With PBEsol, we obtain for Cd5 Mg1 Se4 Te2 (No. 157) an energy of formation of -0.60 eV/atom.

With r²SCAN, we obtain for SrV2O6 (C2/m) a lattice constant a of 9.292 Å, a lattice constant b of 3.634 Å, a lattice constant c of 7.394 Å, a density of 4.026 g/cm³, a mean distance to the nearest neighbour of 1.802 Å and a β of the conventional cell of 109.4 °.

Calculations on ordered K₀.₅Na₀.₅BaBr₃ (No. 146) (+1.5% isotropic strain within the (0001) plane) with PBEsol (remark: without LO-TO splitting) yield a top optical phonon of 130 cm-1.

Calculations on Na1 Se4 Te1 Tl1 (No. 8) with LDA yield an energy of formation of -0.31 eV/atom.

Calculations on Mo1 Se2 Ta1 Te2 (No. 156) (+1.6% isotropic strain within the (0001) plane) with rVV10 (remark: without LO-TO splitting) yield a top optical phonon of 284 cm-1.

With SG4, we obtain for ordered PbGe₀.₄Si₀.₆ (No. 44) a density of states within about 0.2 eV of the Fermi level of 0.387 states/eV per atom.

With PBEsol, we obtain for Al5 Mg1 (No. 189) a computed band gap of 0.00 eV.

With HSE06, we obtain for Co1 Si1 (No. 62) (+0.5% [010] uniaxial strain) (remark: without LO-TO splitting) a top optical phonon of 463 cm-1. In experiments on unstrained Co1 Si1 (B20 cubic, P213), the highest zone-centre phonon is 423.4 cm⁻¹ (single crystal, 40 K, inelastic neutron scattering).

Calculations on AuAlSe2 (I-42d) with r²SCAN yield a computed band gap of 0.62 eV.

With PET-OMAD-S (machine-learned potential), we obtain for Hf2GaN (P63/mmc) an energy of formation of -1.23 eV/atom.

With HSE06, we obtain for N1 Ta1 V3 (No. 221) a computed band gap of 0.00 eV.

Calculations on Ba1 O1 Te1 Zn1 (No. 186) with PBEsol yield a bulk modulus of 48 GPa.